First-principles data

Within r2SCAN, LaZrCu2Ga2 (P-6m2) is found to have an energy of formation of -0.52 eV per atom. Within PBEsol, B4N3P (Pm) is found to have a lowest optical phonon at the zone centre (negative if imaginary) of 254.9 cm⁻¹, a mean electronic relative permittivity of 7.157 and a long-wavelength refractive index (mean over directions) of 2.675. GaIn3SbAs3 (P3m1) was studied in PET-OMat-S (machine-learned potential), where its lowest optical phonon at the zone centre (negative if imaginary) equals 21.88 cm⁻¹. Within rev-vdW-DF2, Sn3SeS5 (R3) is found to have a hole mass (harmonic mean over directions) of 1.062 m_e. Within r2SCAN, CdAl4P4Te (R3m) (+2% uniaxial strain along [11-20]) is found to have a mean transverse strain of -0.505 %. Within PBEsol, In4N2PAs (Pmm2) is found to have a lowest optical phonon at the zone centre (negative if imaginary) of 56.73 cm⁻¹. Co2LaBGe (I4mm) was studied in PBEsol, where its volume equals 14.8 Å³ per atom. LiAg3TiSeS3 (R3m) was studied in PBEsol+U, where its hole mass (harmonic mean over directions) equals 0.619 m_e, its shear modulus (Hill average) equals 12.85 GPa, its Young's modulus (Hill average) equals 34.37 GPa, its highest zone-centre vibration of the computed cell equals 356.4 cm⁻¹, its Poisson's ratio (Hill average) equals 0.338 and its longitudinal speed of sound in a polycrystal equals 3.428 km/s. AgAcOTe (P4/nmm) was studied in r2SCAN, where its energy of formation equals -2.12 eV per atom. V2ZrC2 (R-3m) was studied in HSE06 (remark: without LO-TO splitting), where its top optical phonon equals 643 cm⁻¹. ScAl4As5 (I-4) was studied in HSE06, where its energy of formation equals -0.68 eV per atom. Sc2SbSe (P-6m2) was studied in LDA, where its bulk modulus equals 83 GPa. GaIn4As4Sb (R3m) was studied in SevenNet-l3i5 (machine-learned potential) (remark: without LO-TO splitting), where its top optical phonon equals 220 cm⁻¹. NbAg3SeTe3 (R3m) (on the lattice of K3NbSeTe3) was studied in PBEsol+DMFT, where its largest lasting moment of a d shell in the paramagnet equals 0.049 μB and its largest instantaneous moment of a d shell equals 1.717 μB. Within HSE06, Ta2AlLuO8 (Imm2) (on the lattice of ScAlTa2O8) is found to have a calculated band gap of 4.54 eV. Within BEEF-vdW, 3R-cuprous aluminate is found to have a volume of 10.4 Å³ per atom. In the lab, it shows a volume of 10.04 Å³/atom (diffraction).